Simulation summary

1. eta2-CuAl(100), 11.0 Å thin film: WC (remark: doubtful: it includes the strain energy of another functional's geometry) surface energy 1.9 J/m2
2. VSeTe (P-3m1), two-dimensional crystal, 2-layer: LDA (remark: doubtful: it includes the strain energy of another functional's geometry) cleavage energy 0.2 J/m2
3. trigonal Se: PET-OMAD-S+D3(BJ) (machine-learned potential) (remark: doubtful: it relaxed to a cell whose proportions differ from the given one's by over 8%) volume 22 Å³/atom; vs experimental value: volume 26.10 Å³/atom (diffraction)
4. hafnium tantalum nitride HfTaN2 (P-6m2), (11-20) slab, 4.5 Å thin film: PBEsol surface energy 2.7 J/m2
5. γ-Si2GeN4: PET-OMat-S+D3(BJ) (machine-learned potential) formation energy -0.9 eV/atom
6. SiP2 (Pbam), sheet, 1 layer: vdW-DF2 electron affinity 4.0 eV
7. Sb2STe2 (P2_1/m): PBE computed band gap 0.4 eV
8. orthorhombic PtSi (Pnma): PBEsol lattice constant a 5.591 Å, lattice constant b 3.608 Å, lattice constant c 5.928 Å, density 12.40 g/cm³, mean distance to the nearest neighbour 2.426 Å, shortest distance between two atoms 2.426 Å; vs experimental value: a = 5.61, b = 3.6, c = 5.95 Å (powder, X-ray diffraction, on the paper's own axes), density 12.4 g/cm³ (300 K)
9. anticotunnite Rb2S(010), 5.0 Å thin film: PBE+D3 (remark: doubtful) computed smallest direct gap 2.218 eV
10. lanthanum nickel iodide La2Ni2I (P-6m2), (11-20) slab, 6.1 Å thin film: PBEsol density of states within about 0.2 eV of the Fermi level 1.047 states/eV per atom
11. titanium niobium silicide TiNbSi2 (Immm), (100) slab, 7.1 Å thin film: MACE-MPA-0 (machine-learned potential) surface energy 2.0 J/m2
12. ordered Mg0.5Zn0.5O (P4/mmm): PBE (remark: doubtful: it includes the strain energy of another functional's geometry) energy of mixing from MgO and ZnO in the Fm-3m structure -6.499 meV/atom
13. Ru, (0001) thin film, ~13 Å thick, outermost Ru replaced by Pt: LDA density of states within about 0.2 eV of the Fermi level 0.948 states/eV per atom
14. MgGeN2(11-20) (P3m1), 8.0 Å thin film: PBEsol surface energy 1.2 J/m2
15. manganese vanadium oxide MnVO4 (Cmmm), (100) slab, 12.6 Å thin film: PBEsol mean distance to the nearest neighbour 1.829 Å, distance between the film's outermost nuclei 12.17 Å, shortest distance between two atoms 1.729 Å
16. titanium molybdenum nitride Ti3MoN2 (Imm2): PET-OMAD-S (machine-learned potential) bulk modulus 192 GPa